Q: What does rev-vdW-DF2 give for S1 Te1 W1 in P-3m1?
A: The volume is 22 Å3/atom.

Task: estimate the revPBE result for rocksalt tin selenide in Fm-3m.
Answer: volume 29 Å3/atom
In experiments on it, the volume is 27.27 Å³/atom (diffraction).

Q: What does DFT (LDA) give for 3R-WS2 in R3m?
A: The volume is 17 Å3/atom.
When it is measured, the volume is 17.74 Å³/atom (diffraction).

Q: What does MACE-MPA-0 (machine-learned potential) give for Cd1 Cu1 Mg1 O3 in Cm?
A: The volume is 14 Å3/atom.

Q: What does DFT-PBE give for zinc-blende InSb in F-43m?
A: The volume is 37 Å3/atom.
When it is measured, the volume is 33.98 Å³/atom (diffraction).

Q: What does PET-OMat-S (machine-learned potential) give for ordered Cs₀.₅Li₀.₅Br₀.₇₅Cl₀.₂₅ in P4mm?
A: The volume is 34 Å3/atom.

Task: estimate the PET-MAD-S 1.6+D3(BJ) (machine-learned potential) result for In1 Sb1 Se3 in R3m.
Answer: volume 26 Å3/atom

Q: What does PET-MAD-S 1.6+D3(BJ) (machine-learned potential) give for Sb2Se3 in Pnma?
A: The volume is 28 Å3/atom.
As measured, it has a volume of 27.09 Å³/atom (diffraction).

Q: What does EAM (force field) give for Al3 Cu2 Ni2 in C2/m?
A: The volume is 14 Å3/atom.

Q: What does PET-OMAD-S (machine-learned potential) give for Si4Ge3Sn in Pm?
A: The volume is 23 Å3/atom.

Q: What does PET-OMAD-S (machine-learned potential) give for As1 Ga2 N1 in P-4m2?
A: The volume is 16 Å3/atom.

Q: What does DFT (LDA) give for ordered Cd₀.₇₅Zn₀.₂₅S in Pmm2?
A: The volume is 23 Å3/atom.

Q: What does SevenNet-0 (machine-learned potential) give for Ga3 O6 Sc1 in R3?
A: The volume is 11 Å3/atom.

Q: What does DFT-r2SCAN give for ordered Sn₀.₂₅Si₀.₇₅O₂ in Immm?
A: The volume is 9 Å3/atom.

Q: What does PET-MAD-S 1.6 (machine-learned potential) give for MgAl7 in R-3m?
A: The volume is 17 Å3/atom.

Task: estimate the DFT (LDA) result for 1T-SnSe2 in P-3m1.
Answer: volume 25 Å3/atom
In experiments on it, the volume is 25.73 Å³/atom (diffraction).

Task: estimate the DFT-PBEsol result for ordered In₀.₅Ga₀.₅As₀.₇₅Sb₀.₂₅ in Pm.
Answer: volume 27 Å3/atom

Q: What does DFT-PBEsol give for In3 Sr1 in P6₃/mmc?
A: The volume is 27 Å3/atom.

Task: estimate the MEAM (force field) result for Pt2Mo-type VNi2 in Immm (remark: doubtful: it relaxed to a cell whose proportions differ from the given one's by over 8%).
Answer: volume 12 Å3/atom
In experiments on it, the volume is 11.57 Å³/atom (diffraction).

Task: estimate the PET-OMAD-S (machine-learned potential) result for beryllium in P6₃/mmc.
Answer: volume 8 Å3/atom
As measured, it has a volume of 8.11 Å³/atom (diffraction).

Task: estimate the DFT-PBEsol result for NbWC in P3m1.
Answer: volume 13 Å3/atom

Q: What does DFT-PBE give for Co1 Ge1 Ni1 Si1 in P2₁/m?
A: The volume is 13 Å3/atom.

Q: What does vdW-DF2 give for H2 Li8 N1 P1 in I-4?
A: The volume is 12 Å3/atom.

Task: estimate the DFT-PBE result for Ni1 Si2 Zr1 in Pmn2₁.
Answer: volume 14 Å3/atom

Q: What does DFT-PBEsol give for IGZO in Imma?
A: The volume is 12 Å3/atom.

Q: What does revPBE+D3(BJ) give for In2CS in R3m?
A: The volume is 21 Å3/atom.

Q: What does DFT-PBE give for yttrium niobate in P2/c?
A: The volume is 12 Å3/atom.
As measured, YNbO4 (C2/c) has a volume of 12.36 Å³/atom (diffraction).

Q: What does DFT-PBEsol give for In1 Sn1 in P4/mmm?
A: The volume is 26 Å3/atom.

Task: estimate the PBEsol+D3 result for cubic zinc indium sulfide.
Answer: volume 21 Å3/atom
When ZnIn2S4 (Fd-3m) is measured, the volume is 21.21 Å³/atom (diffraction).

Q: What does DFT-r2SCAN give for ordered YPtSn₀.₇₅Ge₀.₂₅ in P-43m?
A: The volume is 24 Å3/atom.

Q: What does EAM (force field) give for β-cobalt?
A: The volume is 11 Å3/atom.
Measurements on it find a volume of 11.13 Å³/atom (291 K, diffraction).

Task: estimate the DFT-PBEsol result for ReO3-type aluminum fluoride.
Answer: volume 12 Å3/atom
In the lab, AlF3 (R-3c) shows a volume of 10.92 Å³/atom (diffraction).